Calculated properties

Within r2SCAN, orthorhombic MnCoSi in Pnma is found to have a lattice parameter a of 5.775 Å, a lattice constant b of 3.705 Å, a cell length c of 6.741 Å, a crystallographic density Dx of 6.538 g/cm³, a mean distance to the closest neighbouring atom of 2.344 Å and a mean Si–neighbor distance (9 nearest neighbors) of 2.420 Å. As measured, MnCoSi (Pnma) has a = 5.857, b = 3.688, c = 6.856 Å (diffraction, on the paper's own axes).

Ge_P in triclinic LiMnO5P in P-1 (site fraction 1/4) was studied in HSE06, where its lattice parameter a equals 5.131 Å, its lattice constant b equals 5.236 Å, its cell length c equals 6.937 Å, its mean dopant–neighbour distance over the 4 closest atoms equals 1.740 Å and its change in cell volume per atom equals 2.955 %.

rhombohedral H6IrLa in R-3m was studied in PBEsol, where its lattice parameter a equals 4.620 Å and its cell length c equals 11.62 Å.

Within r2SCAN, tetragonal CuNScSr in P4/nmm is found to have a lattice parameter a of 3.866 Å, a cell length c of 10.52 Å, a crystallographic density Dx of 4.436 g/cm³, a mean distance to the closest neighbouring atom of 2.306 Å and an avg. NN distance (Sc) of 1.941 Å.

monoclinic Al3As6Ga5Sb2 in Pm was studied in r2SCAN, where its lattice parameter a equals 8.201 Å, its lattice constant b equals 4.097 Å and its cell length c equals 12.25 Å.

Within r2SCAN, In_Sn in tetragonal Cu2S4SnZn in P-42c (site fraction 1/4) is found to have a lattice parameter a of 5.399 Å, a cell length c of 10.88 Å, a mean dopant–neighbour distance over the 4 closest atoms of 2.469 Å and a change in cell volume per atom of -0.038 %.

Within r2SCAN, cubic BaBiHgNa in F-43m is found to have a lattice parameter a of 8.145 Å.

cubic Mo2NbV in Fm-3m was studied in r2SCAN, where its lattice parameter a equals 6.282 Å, its crystallographic density Dx equals 8.994 g/cm³, its mean distance to the closest neighbouring atom equals 2.720 Å and its closest atom–atom distance equals 2.720 Å.

Li_Si (site 4 of 8) in 24R-CSi (x_Li = 3.12%) was studied in r2SCAN, where its lattice parameter a equals 3.086 Å, its cell length c equals 60.59 Å, its mean dopant–neighbour distance over the 4 closest atoms equals 2.091 Å and its change in cell volume per atom equals 0.759 %.

Within PBEsol, Au substituting for Zn (site 1 of 2) in InZnBr3 in P1 (1 in 6) is found to have a lattice parameter a of 6.327 Å, a lattice constant b of 6.661 Å, a cell length c of 8.389 Å, a mean dopant–neighbour distance over the 4 closest atoms of 2.966 Å and a change in cell volume per atom of -3.131 %.

Co_Mo in A15 AlMo3 in Pm-3n (x_Co = 4.17%) was studied in r2SCAN, where its lattice parameter a equals 4.931 Å, its mean dopant–neighbour distance over the 14 closest atoms equals 2.855 Å and its change in cell volume per atom equals -0.913 %.

Within r²SCAN+D3(BJ), Cl_Se in hexagonal SSeSn in P6_3mc (x_Cl = 12.5%) is found to have a lattice parameter a of 3.749 Å, a cell length c of 12.16 Å, a mean dopant–neighbour distance over the 3 closest atoms of 2.762 Å and a change in cell volume per atom of -0.136 %.

tetragonal CdSb2 in I4_122 was studied in r2SCAN, where its lattice parameter a equals 8.716 Å and its cell length c equals 5.074 Å.

tetragonal CaFeIrP2 in I-4m2 was studied in PBEsol, where its lattice parameter a equals 3.899 Å, its cell length c equals 9.680 Å, its crystallographic density Dx equals 7.900 g/cm³, its mean distance to the closest neighbouring atom equals 2.435 Å and its closest atom–atom distance equals 2.290 Å.

Within r2SCAN, As_Si (site 1 of 2) in tetragonal Ag4CaLaSi4 in P4/mmm (site fraction 1/16) is found to have a lattice parameter a of 4.282 Å, a cell length c of 10.65 Å, a mean dopant–neighbour distance over the 5 closest atoms of 2.723 Å and a change in cell volume per atom of 0.578 %.

Ge_Ga in tetragonal GaScZn2 in P4/mmm (x_Ge = 25%) was studied in r2SCAN, where its lattice parameter a equals 3.989 Å, its cell length c equals 4.124 Å, its mean dopant–neighbour distance over the 12 closest atoms equals 2.864 Å and its change in cell volume per atom equals -0.196 %.

Si_As in monoclinic AsBiTe4Tl2 in P2/m (site fraction 1/4) was studied in r2SCAN, where its lattice parameter a equals 7.639 Å, its lattice constant b equals 4.388 Å, its cell length c equals 8.317 Å, its mean dopant–neighbour distance over the 6 closest atoms equals 2.903 Å and its change in cell volume per atom equals -0.851 %.

triclinic La3O7Ta in P-1 was studied in HSE06, where its lattice parameter a equals 6.656 Å, its lattice constant b equals 6.731 Å and its cell length c equals 7.848 Å.

Within r2SCAN, InGa3N2Sb2 in R3m is found to have a lattice parameter a of 3.837 Å, a cell length c of 38.75 Å, a crystallographic density Dx of 6.005 g/cm³, a mean distance to the closest neighbouring atom of 2.250 Å and a closest atom–atom distance of 1.909 Å.

Si substituting for Sb (6-fold site) in YSb4Te7 in P-3m1 (1 in 12) was studied in rVV10, where its lattice parameter a equals 4.411 Å, its cell length c equals 24.04 Å, its mean dopant–neighbour distance over the 6 closest atoms equals 3.036 Å and its change in cell volume per atom equals -1.606 %.

Within PBEsol, rhombohedral Br6CsIn2La in R3 is found to have a lattice parameter a of 8.179 Å and a cell length c of 21.22 Å.

Within r2SCAN, triclinic NbO2 in P-1 is found to have a lattice parameter a of 5.118 Å, a lattice constant b of 5.162 Å, a cell length c of 5.439 Å, a crystallographic density Dx of 5.424 g/cm³, a mean distance to the closest neighbouring atom of 1.985 Å and a closest atom–atom distance of 1.948 Å. Measurements on NbO2 (I41/a) find a density of 5.9 g/cm³ (single crystal, 293 K).

Ag_Au (next to 6 Au and 4 Pt) in monoclinic Au8CaPt4 in C2/m (site fraction 1/16) was studied in r2SCAN, where its lattice parameter a equals 10.80 Å, its lattice constant b equals 9.268 Å, its cell length c equals 5.580 Å, its mean dopant–neighbour distance over the 10 closest atoms equals 2.855 Å and its change in cell volume per atom equals -0.020 %.

Sb substituting for As in chalcopyrite MgSiAs2 in I-42d (1 in 32) was studied in HSE06, where its lattice parameter a equals 5.935 Å, its cell length c equals 10.72 Å, its mean dopant–neighbour distance over the 4 closest atoms equals 2.648 Å and its change in cell volume per atom equals 0.770 %.

Si_Al (7-fold site) in rhombohedral Ag2Al7Mg3 in R-3m (site fraction 1/28) was studied in r2SCAN (remark: doubtful: the cells may differ in a second way, such as a distortion that only some of them made, so their differences needn't come from the stated change), where its lattice parameter a equals 5.402 Å, its cell length c equals 25.99 Å and its change in cell volume per atom equals -0.148 %.

hexagonal AlHfPt in P-62c was studied in r2SCAN, where its lattice parameter a equals 7.112 Å and its cell length c equals 7.134 Å. Measurements on it find a = 7.092, c = 7.115 Å (polycrystal, X-ray powder diffraction).

Ti_Hf (next to 10 Hf and 2 In) in hexagonal Hf5In in P-62m (site fraction 1/30) was studied in r2SCAN, where its lattice parameter a equals 5.469 Å, its cell length c equals 5.072 Å, its mean dopant–neighbour distance over the 12 closest atoms equals 3.118 Å and its change in cell volume per atom equals -0.604 %.

Sn_Al in trigonal Al2O9Sr3Zr in P-3m1 (site fraction 1/4) was studied in r2SCAN, where its lattice parameter a equals 5.587 Å, its cell length c equals 6.878 Å, its mean dopant–neighbour distance over the 6 closest atoms equals 2.029 Å and its change in cell volume per atom equals 3.478 %.

Within r2SCAN, monoclinic Ga9La3Mg2 in C2/m is found to have a lattice parameter a of 10.94 Å, a lattice constant b of 13.49 Å and a cell length c of 4.349 Å.

S substituting for O (site 3 of 3) in Sr3MoO6 in P21/c (1 in 24) was studied in HSE06, where its lattice parameter a equals 5.820 Å, its lattice constant b equals 6.169 Å, its cell length c equals 10.22 Å, its mean distance between the dopant and the closest atom equals 2.524 Å and its change in cell volume per atom equals 2.494 %.

Within r2SCAN, Cd substituting for Hf in rock-salt HfN in Fm-3m (12.5% Cd) is found to have a lattice parameter a of 4.554 Å, a mean dopant–neighbour distance over the 6 closest atoms of 2.345 Å and a change in cell volume per atom of 1.915 %.

Ni_As in orthorhombic AsTe3Y4 in Cmmm (site fraction 1/4) was studied in r2SCAN, where its lattice parameter a equals 8.701 Å, its lattice constant b equals 12.22 Å, its cell length c equals 4.270 Å, its mean dopant–neighbour distance over the 6 closest atoms equals 2.683 Å and its change in cell volume per atom equals 0.257 %.